First-principles data

When RbVI₂O₈ (space group P1̄) is calculated with DFT (r2SCAN), the net magnetization is 0.0 μB/atom.
We ran PBE+D3(BJ) on W₃MoSe₄Te₄ (space group Pmm2) ((010)-plane biaxial strain: +3%) (remark: doubtful) and found that its elastic strain energy is 21.34 meV per atom.
When AgCu₅Sn₂ (space group Pm) (+0.75% [100] uniaxial strain) is calculated with DFT-LDA, the longest Ag–X distance (X = first-shell neighbor) is 2.949 Å and the average transverse strain is -0.284 %.
We ran DFT (PBE) on HfZrCu2Si4 (space group P4mm) (-2% biaxial strain in the (001) plane) and found that its computed E_gap is 0.0 eV.
We ran PET-OMAD-S (machine-learned potential) on Pt₃PdGeSi₃ (space group Pm) ((100)-plane biaxial strain: -1.5%) and found that its V/N is 15 Å3/atom.
When CsCl-type ruthenium aluminide ((111) plane strained biaxially by +1.5%, remaining dimensions unchanged) is calculated with DFT (PBEsol), the computed E_gap is 0.0 eV. In the lab, unstrained RuAl (Pm-3m) shows a band gap of 0 eV (metallic, no gap).
When NaLi₂F₃ (space group P2/m) ((010)-plane biaxial strain: -0.5%) is calculated with DFT-LDA, the computed E_gap is 7.4 eV.
We ran DFT (PBEsol) on γ''-iron mononitride and found that its elastic stiffness c44 is 109.1 GPa, its ħω_p (directional average) is 5.508 eV, its product of resistivity and electron mean free path, averaged over directions is 7.033 10⁻¹⁶ Ω m², its Poisson's ratio (Hill) is 0.382, its polycrystalline P-wave velocity is 8.005 km s⁻¹ and its transverse elastic wave velocity in the polycrystal is 3.500 km s⁻¹.
When La₂ScAlO₆ (space group P4/mcc) is calculated with DFT (PBEsol), the ΔHf is -3.5 eV/atom.
We ran DFT (PBE) on Cu₁₂Sn₂SiGe (space group Fmm2) ((010)-plane biaxial strain: -1%) and found that its longest Ge–X distance (X = first-shell neighbor) is 2.821 Å and its out-of-plane strain normal to (010) is 1.280 %.
When Pb₂HfZrO₆ (space group P4/mmm) is calculated with DFT (PBE) (remark: doubtful: it includes the strain energy of another functional's geometry), the ΔHf is -2.5 eV/atom.
When BaNi2P2O8 (space group R-3) is calculated with PW91, the net magnetization is 0.0 μB/atom.